First-principles data

[DFT-r2SCAN] YInGa2N4 in I-4, (001) biaxial strain, ε = -3.6%: lattice constant a = 4.714 Å, lattice constant c = 9.766 Å, density = 6.108 g/cm³, mean distance to the nearest neighbour = 2.014 Å, shortest distance from In to its first shell of neighbours = 2.159 Å, longest distance from In to its first shell of neighbours = 2.159 Å
[DFT-r2SCAN] Sn7C in Pmm2: lattice constant a = 4.343 Å, lattice constant b = 8.801 Å, lattice constant c = 6.194 Å, density = 5.912 g/cm³, mean distance to the nearest neighbour = 2.530 Å, shortest distance from C to its first shell of neighbours = 2.232 Å
[DFT-r2SCAN] TaNb2Hg6In3 in Cmmm (remark: doubtful: two programs disagree under PBEsol): lattice constant a = 4.508 Å, lattice constant b = 12.85 Å
[DFT-r2SCAN] Lu2Si2O7 in C2/m, (100) biaxial strain, ε = +1.5%: lattice constant a = 6.693 Å, lattice constant b = 8.963 Å, lattice constant c = 4.798 Å, density = 6.131 g/cm³, mean distance to the nearest neighbour = 1.738 Å, shortest distance from Si to its first shell of neighbours = 1.626 Å [lab value: Lu2Si2O7 (C2/m): a = 6.762, b = 8.835, c = 4.711 Å (293 K, X-ray diffraction, on the paper's own axes); unstrained Lu2Si2O7 (thortveitite type, monoclinic, C2/m): density 6.23 g/cm³]
[DFT-r2SCAN] B3As2Sb in Imm2, (010) biaxial strain, ε = -2.4%: lattice constant a = 3.410 Å, lattice constant b = 10.57 Å, lattice constant c = 4.831 Å, density = 5.801 g/cm³, mean distance to the nearest neighbour = 2.081 Å, shortest distance from B to its first shell of neighbours = 2.060 Å
[DFT-r2SCAN] Al2B3As3Sb2 in Imm2, under 4 GPa: lattice constant a = 3.647 Å, lattice constant b = 3.706 Å, lattice constant c = 27.24 Å, density = 5.004 g/cm³, mean distance to the nearest neighbour = 2.214 Å, shortest distance from Al to its first shell of neighbours = 2.381 Å
[DFT-r2SCAN] NaYAs2O7 in C2: lattice constant a = 7.123 Å, lattice constant b = 9.165 Å, lattice constant c = 4.966 Å, density = 3.917 g/cm³, mean distance to the nearest neighbour = 1.785 Å, β of the conventional cell = 102.1 °
[DFT-r2SCAN] CaMgAu2 in P4/mmm: lattice constant a = 3.470 Å, lattice constant c = 6.827 Å, density = 9.261 g/cm³, mean distance to the nearest neighbour = 2.929 Å, shortest distance from Au to its first shell of neighbours = 2.864 Å, longest distance from Au to its first shell of neighbours = 3.470 Å
[DFT-r2SCAN] InAlPSb in Pmc2_1: lattice constant a = 4.193 Å, lattice constant b = 7.370 Å, lattice constant c = 7.028 Å, density = 4.504 g/cm³, mean distance to the nearest neighbour = 2.525 Å
[DFT-r2SCAN] LuCo2Ge2 in Fmmm: lattice constant a = 5.484 Å, lattice constant b = 5.485 Å, lattice constant c = 9.985 Å, density = 9.687 g/cm³, mean distance to the nearest neighbour = 2.444 Å, mean distance from Lu to its 16 nearest neighbours = 3.089 Å
[DFT-r2SCAN] Be3ZnSe4 in P-43m, at 12 GPa: lattice constant a = 5.083 Å, density = 5.162 g/cm³, mean distance to the nearest neighbour = 2.184 Å, shortest distance from Be to its first shell of neighbours = 2.166 Å, longest distance from Be to its first shell of neighbours = 2.166 Å, change in volume = -11.59 %
[DFT-r2SCAN] Ga5P2As2Sb in R3m, +0.5% biaxial strain in the (10-10) plane: lattice constant a = 4.008 Å, lattice constant c = 49.48 Å, density = 4.917 g/cm³, mean distance to the nearest neighbour = 2.424 Å, shortest distance from Ga to its first shell of neighbours = 2.358 Å, longest distance from Ga to its first shell of neighbours = 2.653 Å
[DFT-r2SCAN] ScInAl2N4 in C2/m, +1.6% biaxial strain in the (100) plane: lattice constant a = 10.17 Å, lattice constant b = 3.112 Å, lattice constant c = 5.344 Å, density = 5.381 g/cm³, mean distance to the nearest neighbour = 2.130 Å, shortest distance from In to its first shell of neighbours = 2.274 Å
[DFT-r2SCAN] Cd2In3GaO8 in R-3m: lattice constant a = 6.453 Å, lattice constant c = 15.43 Å, density = 6.867 g/cm³, mean distance to the nearest neighbour = 2.097 Å
[DFT-r2SCAN] Sr4ZrPb3O12 in P-1, +1.6% biaxial strain in the (010) plane: lattice constant a = 5.944 Å, lattice constant b = 5.876 Å, lattice constant c = 8.451 Å, density = 7.063 g/cm³, mean distance to the nearest neighbour = 2.216 Å, shortest distance from Sr to its first shell of neighbours = 2.509 Å
[DFT-PBEsol] Cu2GaAlTe4 in I-4: lattice constant a = 5.994 Å, lattice constant c = 11.95 Å, density = 5.679 g/cm³, mean distance to the nearest neighbour = 2.569 Å
[DFT-r2SCAN] SrGaSi in I4_1md: lattice constant a = 4.393 Å, lattice constant c = 14.66 Å, density = 4.353 g/cm³, mean distance to the nearest neighbour = 2.718 Å
[r2SCAN+D3(BJ)] Pd5SnSe2 in I4/mmm: lattice constant a = 3.980 Å, lattice constant c = 18.01 Å, density = 9.418 g/cm³, mean distance to the nearest neighbour = 2.575 Å, shortest distance from Pd to its first shell of neighbours = 2.497 Å, longest distance from Pd to its first shell of neighbours = 2.814 Å
[DFT-r2SCAN] Al4GeO8 in C2/m, -2% strain applied along the [100] axis: lattice constant a = 11.49 Å, lattice constant b = 2.924 Å, lattice constant c = 9.137 Å, density = 4.029 g/cm³, mean distance to the nearest neighbour = 1.792 Å, shortest distance from Al to its first shell of neighbours = 1.739 Å [lab value: unstrained Al4GeO8 (phase not stated): density 3.63 g/cm³]
[DFT-r2SCAN] Ge2N2O in Imm2: lattice constant a = 3.070 Å, lattice constant b = 9.231 Å, lattice constant c = 4.876 Å, density = 4.549 g/cm³, mean distance to the nearest neighbour = 1.789 Å, shortest distance from Ge to its first shell of neighbours = 1.762 Å
[DFT-HSE06] Y2AlInO6 in Cm, (100) biaxial strain, ε = -1%: lattice constant a = 6.142 Å, lattice constant b = 10.44 Å, lattice constant c = 11.77 Å, density = 5.488 g/cm³, mean distance to the nearest neighbour = 1.989 Å, shortest distance from O to its first shell of neighbours = 1.833 Å
[DFT-PBEsol] KNa2BP2 in I4/mmm: lattice constant a = 4.820 Å, lattice constant c = 13.14 Å, density = 1.717 g/cm³, mean distance to the nearest neighbour = 2.402 Å
[DFT-r2SCAN] Ta2Mn in I4/mmm: lattice constant a = 3.091 Å, lattice constant c = 9.729 Å, density = 14.89 g/cm³, mean distance to the nearest neighbour = 2.654 Å
[DFT-r2SCAN] In3Al2AsSb4 in R3m, under 0.5 GPa: lattice constant a = 4.452 Å, lattice constant c = 54.43 Å, density = 5.121 g/cm³, mean distance to the nearest neighbour = 2.664 Å, shortest distance from Al to its first shell of neighbours = 2.452 Å, longest distance from Al to its first shell of neighbours = 2.702 Å
[DFT-r2SCAN] wurtzite CdS in P63mc, +1% uniaxial strain along [0001]: lattice constant a = 4.151 Å, lattice constant c = 6.834 Å, density = 4.706 g/cm³, mean distance to the nearest neighbour = 2.547 Å, shortest distance from Cd to its first shell of neighbours = 2.547 Å, longest distance from Cd to its first shell of neighbours = 2.555 Å [lab value: unstrained CdS (P63mc): a = 5.83 Å, density 4.82 g/cm³ (300 K)]
[DFT-r2SCAN] CuZn2AlTe4 in I-42m: lattice constant a = 6.078 Å, lattice constant c = 12.12 Å, density = 5.429 g/cm³, mean distance to the nearest neighbour = 2.607 Å, mean distance from Zn to its 4 nearest neighbours = 2.647 Å
[DFT-r2SCAN] Ti2AlN in R3m: lattice constant a = 2.968 Å, lattice constant c = 20.57 Å, density = 4.340 g/cm³, mean distance to the nearest neighbour = 2.260 Å, mean distance from N to its 6 nearest neighbours = 2.075 Å [lab value: Ti2AlN (H phase, P63/mmc): density 4.3 g/cm³ (from X-ray lattice parameters)]
[DFT-r2SCAN] TiWGe in P-62m: lattice constant a = 7.025 Å, lattice constant c = 3.302 Å, density = 10.74 g/cm³, mean distance to the nearest neighbour = 2.590 Å
[DFT-r2SCAN] güggenite (MgCu2O3): lattice constant a = 4.021 Å, lattice constant b = 9.352 Å, lattice constant c = 3.179 Å, density = 5.540 g/cm³, mean distance to the nearest neighbour = 1.928 Å [lab value: a = 4, b = 9.35, c = 3.19 Å (diffraction, on the paper's own axes)]
[DFT-r2SCAN] CaMgTe2 in R-3m, (0001) biaxial strain, ε = -3.6%: lattice constant a = 4.199 Å, lattice constant c = 21.96 Å, density = 4.748 g/cm³, mean distance to the nearest neighbour = 2.994 Å, shortest distance from Te to its first shell of neighbours = 2.949 Å, longest distance from Te to its first shell of neighbours = 3.131 Å
[DFT-r2SCAN] gamma-Sr2GeSe4, (001) biaxial strain, ε = -0.75%: lattice constant a = 10.28 Å, lattice constant b = 10.58 Å, lattice constant c = 7.497 Å, density = 4.589 g/cm³, mean distance to the nearest neighbour = 2.554 Å, shortest distance from Se to its first shell of neighbours = 2.362 Å [lab value: Sr2GeSe4 (Ama2): a = 10.284, b = 10.543, c = 7.411 Å (X-ray diffraction, on the paper's own axes); unstrained Sr2GeSe4 (orthorhombic, Ama2): density 4.66 g/cm³ (calculated from lattice parameters)]
[DFT-r2SCAN] ScAgMo2O8 in I-4m2, at 7.5 GPa: lattice constant a = 7.045 Å, lattice constant c = 6.204 Å, density = 5.099 g/cm³, mean distance to the nearest neighbour = 1.831 Å, mean distance from the Mo site to its 4 nearest neighbours = 1.761 Å